[GW (G0W0 from PBE)] LaNbO4 (space group P-4m2): computed Eg^dir = 3.034 eV [experimental value: LaNbO4 (monoclinic fergusonite, C2/c): band gap 4.35 eV (powder, UV-vis diffuse reflectance)]
[DFT (r2SCAN)] tellurium(I) iodide, 2D sheet, isotropic in-plane strain of -0.75%: computed Eg^dir = 1.087 eV
[rev-vdW-DF2] K4P3I3 (space group Cm), on the lattice of K4P3Br3: computed Eg^dir = 0.658 eV
[PBE+D3(BJ)] barium zinc oxysulfide (space group Cmcm), (100) biaxial strain, ε = +1.2%: computed Eg^dir = 2.438 eV
[PBE0] silicon(IV) oxide (space group C2), under uniaxial strain of -3% in the [010] direction: computed Eg^dir = 8.325 eV [experimental value: unstrained SiO2 (P42/mnm): optical gap 8.75 eV (single crystal, 290 K, optical absorption threshold)]
[hybrid DFT (HSE06)] ZrSSe, 2D sheet: computed Eg^dir = 2.046 eV
[DFT-PBEsol] ordered ZrSi0.5Ge1.5N4 (space group Cm): computed Eg^dir = 1.093 eV
[PBE+D4] GaLiCs2Br6 (space group P4/mmm) (remark: doubtful: the gap is so narrow that the bands may be crossed or inverted): computed Eg^dir = 0.408 eV
[PBE0@PBE] cubic zinc monosulfide, under uniaxial strain of +1.6% in the [001] direction: computed Eg^dir = 3.852 eV [experimental value: unstrained ZnS (β, F-43m): band gap 3.6 eV (0 K)]
[HSEsol] ordered Ba0.5Sr0.5TiO3 (space group Pm), (100) biaxial strain, ε = +2.4%: computed Eg^dir = 3.716 eV [experimental value: Ba0.5Sr0.5TiO3 (alloy, Pm-3m): smallest direct gap 3.96 eV (film, optical transmittance)]
[HSE06@PBE] SiGe2N4 (space group P21/m), P = 4 GPa: computed Eg^dir = 4.708 eV
[DFT-PBEsol] ScAgZr2O6 (space group I-42m), on the lattice of ScAgTi2O6: computed Eg^dir = 2.589 eV
[HSE06@PBE] ZrLi2SO6 (space group R3): computed Eg^dir = 5.196 eV
[DFT (r2SCAN)] Ga2AlAs3 (space group I-4m2): computed Eg^dir = 1.384 eV
[PBEsol0] orthorhombic Cu3AsS4, (001) biaxial strain, ε = -0.8%: computed Eg^dir = 1.760 eV [experimental value: unstrained Cu3AsS4 (Pmn21): smallest direct gap 1.44 eV (optical and photocurrent spectra)]
[r²SCAN+rVV10] LiSbO2 (space group P3m1), P = 1 GPa (remark: doubtful: it relaxed to a cell whose proportions differ from the given one's by over 8%): computed Eg^dir = 2.477 eV
[GW (G0W0 from PBE)] red copper oxide (space group Pn-3m), under uniaxial strain of +1.5% in the [110] direction: computed Eg^dir = 1.045 eV [experimental value: unstrained Cu2O (Pn-3m): band gap 2.1 eV (direct)]
[DFT-PBEsol] Si7Ge (space group P-43m): computed Eg^dir = 0.278 eV
[DFT (r2SCAN)] Sn3S2Se4, 2D sheet: computed Eg^dir = 1.206 eV
[mBJ] ZrGeSiO6 (space group P2): computed Eg^dir = 6.623 eV
[PBEsol0] ordered Sc0.5In0.5N (space group R-3m), +1.5% axial strain along [0001] at fixed cross-section: computed Eg^dir = 3.921 eV
[hybrid DFT (HSE06)] ordered CdSe0.4Te0.6 (space group I-4m2), shear strain of +2.4% between the [110] and [001] directions: computed Eg^dir = 1.392 eV
[hybrid DFT (HSE06)] ordered Sr0.5Ca0.5HfO3 (space group I-42m): computed Eg^dir = 5.783 eV
[PBE+D3(BJ)] K3As (space group Fm-3m): computed Eg^dir = 0.749 eV